Mo3TeS2Se3 (Cm)
functional: DFT-LDA
formation energy: -0.7 eV/atom

Na3KSiCN4 (Cm)
functional: DFT (PBEsol)
highest zone-centre vibration of the computed cell: 1963 cm⁻¹

HfTiS2Se2 (P-3m1), at 6 GPa
functional: PBEsol+DMFT
largest lasting moment of a d shell in the paramagnet: 0.023 μB
largest instantaneous moment of a d shell: 1.476 μB
mass enhancement of the quasiparticles: 1.070

TaScN2O (Fmm2)
functional: DFT-LDA
remark: doubtful
hole mass (harmonic mean over directions): 1.767 m_e

anatase (TiO2), +0.75% uniaxial deformation along [100]
functional: r2SCAN meta-GGA
lattice constant c: 9.543 Å
density: 3.871 g/cm³
mean distance to the nearest neighbour: 1.935 Å
shortest distance from Ti to its first shell of neighbours: 1.930 Å
longest distance from Ti to its first shell of neighbours: 1.992 Å
mean transverse strain: -0.284 %
observed: unstrained TiO2 (anatase, I41/amd): a = 3.784, c = 9.515 Å, density = 3.899 g/cm³ (299 K, X-ray cell volume)

yttrium scandium niobium oxide (YScNb2O8) (P2)
functional: r2SCAN meta-GGA
formation energy: -3.4 eV/atom

Pt3Zr3Ge2C (I-4m2)
functional: PET-OMAD-S (machine-learned potential)
volume: 18 Å³/atom

rubidium potassium rhenium oxide (RbK2ReO4) (I-4), +1.6% (001) biaxial strain, out-of-plane dimension fixed
functional: SevenNet-0 (machine-learned potential)
energy relative to the unstrained cell: 3.014 meV/atom
mean in-plane stress, positive in tension: 1.306 GPa

Ta4NbW intermetallic (Amm2)
functional: DFT (PBEsol)
volume: 17 Å³/atom

Fr5CuO2Te (P4/mmm)
functional: HSE06 hybrid DFT
remark: without LO-TO splitting
highest zone-center phonon: 597 cm-1

calcium tin oxide (Ca6SnO8) (Fm-3m), at 1.5 GPa
functional: DFT (PBEsol)
lowest optical phonon at the zone centre (negative if imaginary): 127.9 cm⁻¹
mean lattice thermal conductivity at 300 K: 8.923 W/(m K)
mean lattice thermal conductivity at 300 K with a single isotope of each element: 9.043 W/(m K)

WPtRh (I4mm)
functional: MACE-MPA-0 (machine-learned potential)
remark: without LO-TO splitting
highest zone-center phonon: 211 cm-1

vanadium carbide (V4C) (I41/amd)
functional: DFT-LDA
remark: doubtful: it includes the strain energy of another functional's geometry
formation energy: -0.2 eV/atom

Al3BNP3 (Cm), at 6 GPa
functional: optB88-vdW
volume: 15 Å³/atom

ZrGe2C3 (Imm2)
functional: DFT (PBEsol)
remark: without LO-TO splitting
highest zone-center phonon: 706 cm-1

Ti2Al3Ag3 intermetallic (Pm)
functional: HSE06 hybrid DFT
remark: doubtful: the cells may differ in a second way, such as a distortion that only some of them made, so their differences needn't come from the stated change
density of states within about 0.4 eV of the Fermi level: 0.412 states/eV per atom
highest zone-centre vibration of the computed cell: 333.3 cm⁻¹

sodium mercury oxide (Na2HgO2) (I4/mmm), -1.5% uniaxial deformation along [100]
functional: GW (G0W0 from PBE)
computed band gap: 3.4 eV

Sr (Fm-3m)
functional: DFT (PBEsol)
lattice constant a: 5.921 Å
density: 2.803 g/cm³
mean distance to the nearest neighbour: 4.187 Å
mean distance from Sr to its 12 nearest neighbours: 4.187 Å
observed: a = 6.087 Å (fcc, 298 K), density = 2.54 g/cm³ (given as specific gravity)

lutetium niobium oxide (Lu3NbO7) (Cmcm), same cell size and shape as La3NbO7
functional: r2SCAN+D3(BJ)-ATM
computed band gap: 3.1 eV
observed: unstrained Lu3NbO7 (alloy, Fm-3m): band gap = 3.8 eV (absorption edge in optical transmission)

Zr2WAu intermetallic (Fm-3m)
functional: HSE12s
elastic constant C44: 66.92 GPa
Poisson's ratio (Hill average): 0.341
longitudinal speed of sound in a polycrystal: 4.437 km/s
transverse speed of sound in a polycrystal: 2.182 km/s
elastic Debye temperature: 273.2 K

Hf6W3Pd2Au (Cmmm)
functional: r2SCAN+D3(BJ)
volume: 18 Å³/atom

GaInS2Se (Cmc21)
functional: r2SCAN+D3(BJ)
electron effective mass: 0.21 m_e

GeSnSSe (Cm)
functional: DFT-LDA
lowest optical phonon at the zone centre (negative if imaginary): 53.77 cm⁻¹

silver aluminum tin sulfide (AgAlSnS4) (I-4), +1.6% biaxial strain parallel to (001)
functional: r2SCAN meta-GGA
volume: 24 Å³/atom

CrC2 (P6/mmm), on the lattice of CrB2
functional: DFT (PBEsol)
density of states within about 0.2 eV of the Fermi level: 0.637 states/eV per atom
mean Fermi velocity: 4.367 10⁵ m/s
spin polarisation near the Fermi level: 31.44 %
largest spin moment on one atom: 1.970 μB

Al4InP3As2 (Imm2), -3.6% biaxial strain parallel to (001)
functional: r2SCAN meta-GGA
energy relative to the unstrained cell: 23.72 meV/atom
mean in-plane stress, positive in tension: -4.898 GPa

La4PAsSb2 (P2/m)
functional: HISS+SOC
volume: 32 Å³/atom

ordered In0.5Al0.5S (I4/mcm)
functional: PET-OMAD-S (machine-learned potential)
remark: without LO-TO splitting
highest zone-center phonon: 501 cm-1

SnPb5S5Te (P3m1), -3% (11-20) biaxial strain, out-of-plane dimension fixed
functional: M06-SX
computed band gap: 0.0 eV

ordered CdSe0.8Te0.2 (I4/mmm)
functional: PET-MAD-S 1.6 (machine-learned potential)
formation energy: -0.6 eV/atom

Li2CsTeI (I4mm)
functional: r2SCAN-L
computed band gap: 3.2 eV

Al2InAs2Sb (Cm)
functional: MACE-MPA-0 (machine-learned potential)
volume: 27 Å³/atom